## lead hafnium zirconium oxide (Pb₂HfZrO₆) [Fm3̄m, no. 225]
MS1 results
calculated bandgap energy: 2.6 eV

## ordered Sn₀.₁Ge₀.₉ [I4̄m2, no. 119]
mBEEF results
remark: doubtful: it includes the strain energy of another functional's geometry
ΔE_f: 0.0 eV per atom

## Sc₂Co₉Ga intermetallic [P4/mmm, no. 123]
HSE results
D(E) averaged from about 0.4 eV below to about 0.4 eV above E_F: 0.211 states/eV per atom
electron spin polarization in an energy window around E_F: 1.77 %
highest spin magnetic moment among all atomic sites: 1.683 Bohr magnetons

## CaGa₂Po₄ [I422, no. 97]
PET-MAD-S 1.6 (machine-learned potential) results
modulus of rigidity (Hill average): 12.62 GPa
aggregate Young's modulus Y (VRH): 32.69 GPa
elastic stiffness c11: 33.00 GPa
elastic stiffness c12: 24.13 GPa
elastic stiffness c13: 16.90 GPa
elastic stiffness c33: 62.56 GPa

## C8H20Cl4Se2Sn [P21/c], at 2 GPa
SG4 results
calculated minimum direct band gap: 2.712 eV

## rutile-type WO₂
HSE06+D3(BJ) results
calculated bandgap energy: 0.0 eV

## ZrSc₂Pt₃Hg₃ intermetallic [Amm2, no. 38], lattice fixed to that of ZrSc₂Pt₃Zn₃
HSE12 results
calculated bandgap energy: 0.0 eV

## platinum nickel silicide (PtNiSi₂) [Pm, no. 6], -0.8% (001) biaxial strain
r²SCAN results
cell volume per atom: 13 Å³/atom

## TiNbMo5 [Fmm2], -1% uniaxial strain along [010]
r²SCAN results
lattice parameter a: 3.176 Å
unit-cell edge length b: 4.476 Å
cell parameter along the c axis: 31.59 Å
ρ: 9.180 g/cm³
average distance from each atom to its closest neighbor: 2.722 Å
distance from titanium to the closest atom in its first coordination shell: 2.735 Å

## magnesium mercury zinc sulfide (Mg₂HgZnS₄) [P3m1, no. 156]
GGA-PBEsol results
remark: doubtful
static relative permittivity: 10

## zincblende Si₀.₅Sn₀.₅, +1.5% biaxial (111) strain at constant perpendicular cell length
r²SCAN results
electron effective mass m*: 0.13 m_0

## rhombohedral KNbO3 [R3m]
DFT-LDA results
electron effective mass m*: 0.45 m_0

## C₃H₂₀N₄Se₁₀ [Fmm2, no. 42]
B1WC results
calculated bandgap energy: 2.1 eV

## lanthanum copper germanide (LaCuGe) [P6̄m2, no. 187]
rVV10 results
D(E) averaged from about 0.2 eV below to about 0.2 eV above E_F: 0.661 states/eV per atom
⟨v_F⟩: 2.522 10⁵ m/s

## In₄Sb₃Se [Cmmm, no. 65]
WC results
D(E) averaged from about 0.2 eV below to about 0.2 eV above E_F: 0.519 states/eV per atom

## CaGeTe₂ [Fd3̄m, no. 227]
GGA-PBEsol results
energy per atom referenced to the R3̄m atomic arrangement: 1.069 meV atom⁻¹

## calcium lead bismuth oxide (Ca₄PbBi₂O₂) [Pmm2, no. 25]
GGA-PBEsol results
remark: without LO-TO splitting
top zone-centre optical mode: 391 1/cm

## In₂Al₂NSb₃ [Pmm2, no. 25]
WC results
D(E) averaged from about 0.2 eV below to about 0.2 eV above E_F: 0.130 states/eV per atom

## Ti₃MoCo₂Si₂Ge [Imm2, no. 44]
r²SCAN results
ΔE_f: -0.7 eV per atom

## CoPt₂Cu₃ intermetallic [Pmmm, no. 47], +1.5% (001) biaxial strain
HSE results
calculated bandgap energy: 0.0 eV

## C₄H₂₀Cl₆Ir₂O₆ [P1̄, no. 2], uniaxial strain ε = -1.5% along [100]
HSE06+D3 results
cell volume per atom: 11 Å³/atom

## thallium indium chloride (TlInCl₆) [C2, no. 5], -2.4% (001) biaxial strain
M05 results
calculated minimum direct band gap: 5.054 eV

## lithium chromium telluride (LiCrTe₂) [P3̄m1, no. 164], up-up-down magnetic order
GGA-PBEsol results
highest spin magnetic moment among all atomic sites: 3.020 Bohr magnetons
ΔE relative to the FM-initialised state: -1.972 meV per Cr atom
observed: LiCrTe2 (P-3m1): ordered moment 3.09 μB (for Cr, 1.8 K, neutron powder diffraction)

## ordered In₀.₅Al₀.₅Se [I4̄2d, no. 122], pressurized to 2 GPa
PBEsol0 results
calculated bandgap energy: 2.2 eV